Calculated properties

Task: estimate the DFT-PBEsol result for rhombohedral B2AsSb [R3m].
Answer: volume 15.8 Å³ per atom

Task: estimate the DFT-PBE result for hexagonal AuAl3 [P63/mmc].
Answer: density of states within about 0.2 eV of the Fermi level 0.447 states/eV per atom

When RuAl (Pm-3m) at ambient pressure is measured, the band gap is 0 eV (metallic, no gap).
Q: What does WC+SOC give for CsCl-type RuAl (at 12 GPa)?
A: The calculated band gap is 0.00 eV.

Q: What does DFT-PBEsol give for LiPdGa2 [Fm-3m]?
A: The bulk modulus is 99 GPa.

Q: What does DFT-PBEsol give for δ-TiN?
A: The electron-phonon coupling constant λ is 0.672 and the electrons' mean free path at 300 K is 4.340 nm.

Q: What does PET-OMAD-S (machine-learned potential) give for chalcopyrite LiInTe2 [I-42d]?
A: The shear modulus (Hill average) is 11.92 GPa, the Young's modulus (Hill average) is 31.15 GPa, the elastic constant C11 is 36.46 GPa, the elastic constant C12 is 21.09 GPa, the elastic constant C13 is 21.79 GPa and the elastic constant C33 is 39.71 GPa.

Q: What does AM05+U give for tetragonal MgZnO2 [P4/mmm] (+3% shear strain between [001] and [100])?
A: The electron effective mass is 0.26 electron masses.

Q: What does DFT-PBEsol give for Hf2VB6 [R-3m]?
A: The volume is 9.1 Å³ per atom.